Calculated properties

compound & symmetry & system & experiment & method & remark & result \\
\hline
hafnium zirconium tungsten nitride (HfZr$_3$W$_2$N$_6$) & P$\bar{3}$m1 & - & - & DFT-PBEsol & - & heat of formation -1.14 eV/atom \\
GaAlNP & P3m1 & - & - & DFT-PBEsol & - & min. optical phonon freq. at Γ (imag. as negative) 115.2 cm-1 \\
intermetallic Fe$_4$PtNi$_3$ & C2/m & +2% biaxial strain in the (001) plane & - & vdW-DF-C09 & - & net magnetization 1.61 Bohr magnetons per atom \\
LiAgF2 & R-3m & -2% uniaxial strain along [1-100] & - & DFT-PBE & - & calculated smallest direct gap 3.015 eV \\
SnGe$_3$Si$_2$N$_8$ & Pm & - & - & HSE06@PBE & - & calculated VBM–CBM gap 3.74 eV \\
tetragonal yttrium oxychloride & P4/nmm & +3% biaxial strain in the (110) plane & unstrained YOCl (P4/nmm): volume = 16.75 Å³/atom (diffraction) & PET-OMat-S+D3(BJ) (machine-learned potential) & - & V/N 17.3 Å^3/atom \\
scandium zinc aluminum carbide (ScZnAlC$_2$) & P$\bar{4}$m2 & at 3 GPa & - & DFT-PBEsol & - & volume strain ε$_V$ -2.253 % \\
ordered In$_{0.5}$Ga$_{0.5}$S & R3m & - & - & PET-OMat-S+D3(BJ) (machine-learned potential) & - & min. optical phonon freq. at Γ (imag. as negative) 43.95 cm-1 \\
orthorhombic magnesium silicon nitride & - & +2.4% uniaxial strain along [010], other dimensions held & - & DFT-PBEsol & - & strain energy per atom 5.589 meV/atom; longitudinal stress in uniaxial tension (+) or compression (−) 6.880 GPa \\
intermetallic W$_7$Nb & P$\bar{4}$m2 & -0.8% uniaxial strain along [100] & - & DFT-PBE & - & calculated VBM–CBM gap 0.00 eV \\
Zr$_3$Si$_3$N$_8$ & R$\bar{3}$m & +1.5% uniaxial strain along [11-20] & - & DFT-PBEsol & - & calculated VBM–CBM gap 0.92 eV \\
cadmium mercury zinc sulfide (Cd$_4$HgZnS$_6$) & Cm & at 2 GPa & - & DFT-PBE & - & m$_e$* 0.11 m_e \\
SnGe3 & P63mc & - & - & DFT-PBE & doubtful & electronic DOS in a window of about ±0.2 eV centered on the Fermi energy 0.062 states/eV per atom \\
vanadium hafnium iridium oxide (VHf$_2$IrO$_8$) & Imm2 & at 10 GPa & - & AM05+U & - & electronic DOS in a window of about ±0.4 eV centered on the Fermi energy 0.175 states/eV per atom \\
MgCu$_4$S$_4$Se & R3m & - & - & PET-OMat-S (machine-learned potential) & - & V/N 19.3 Å^3/atom \\
ordered GaP$_{0.6}$As$_{0.4}$ & R3m & - & - & MACE-MPA-0 (machine-learned potential) & - & heat of formation -0.39 eV/atom \\
AgPSe$_2$ & C2/m & - & - & rSCAN & - & calculated VBM–CBM gap 0.22 eV \\
SrSn2O3 & P4/nmm & - & - & DFT (LDA) & - & min. optical phonon freq. at Γ (imag. as negative) 24.74 cm-1 \\
PdTe2 & Pa-3 & - & PdTe2 (P-3m1): volume = 23.90 Å³/atom (113 K, diffraction) & PET-OMat-S (machine-learned potential) & - & V/N 24.9 Å^3/atom \\
ordered CdSe$_{0.5}$Te$_{0.5}$ & R$\bar{3}$m & - & - & DFT-PBEsol & - & heat of formation -0.35 eV/atom \\
wurtzite gallium antimonide & P6$_3$mc & -0.5% uniaxial strain along [11-20] & - & DFT-PBEsol & - & V/N 28.4 Å^3/atom \\
CsO$_3$Cl & R3m & -1.5% biaxial strain in the (11-20) plane & - & PBE0@PBE & - & calculated VBM–CBM gap 7.81 eV \\
ordered AlP$_{0.375}$As$_{0.625}$ & Cm & Cm order with 46% unlike pairs & - & DFT-PBE & - & heat of formation -0.53 eV/atom \\
ordered Ta$_{0.5}$Nb$_{0.5}$Bi & Cm & - & - & PET-OMAD-S (machine-learned potential) & - & V/N 22.4 Å^3/atom \\
CsLaS2 & R-3m & +3% shear strain between [0001] and [1-100] & - & DFT-PBE & - & strain energy per atom 1.764 meV/atom; shear stress 0.583 GPa \\
ordered W$_{0.5}$Mo$_{0.5}$Al$_5$ & P312 & +2% biaxial strain in the (0001) plane, other dimensions held & - & DFT-PBEsol & - & calculated VBM–CBM gap 0.00 eV \\
titanium niobium nitride (Ti$_2$NbN$_3$) & C2/m & -1% biaxial strain in the (001) plane & - & DFT-PBE & - & electronic DOS in a window of about ±0.4 eV centered on the Fermi energy 0.432 states/eV per atom \\
Ge3SiO8 & R-3 & +1.2% biaxial strain in the (0001) plane & - & PBE+D3 & - & calculated smallest direct gap 1.488 eV \\
Li$_6$SiWSe$_8$ & P$\bar{4}$2m & on the lattice of Li6SiWS8 & - & DFT-PBE & - & calculated VBM–CBM gap 0.00 eV \\
TaSbSe$_5$ & Pm & - & - & mBJ & doubtful: the gap is so narrow that the bands may be crossed or inverted & calculated VBM–CBM gap 0.12 eV \\
In$_3$AlAs$_3$Bi & R3m & - & - & SCAN & doubtful: it includes the strain energy of another functional's geometry & heat of formation -0.23 eV/atom \\
Mg$_2$GeSnN$_4$ & Pc & - & - & DFT-r2SCAN & - & calculated VBM–CBM gap 2.12 eV \\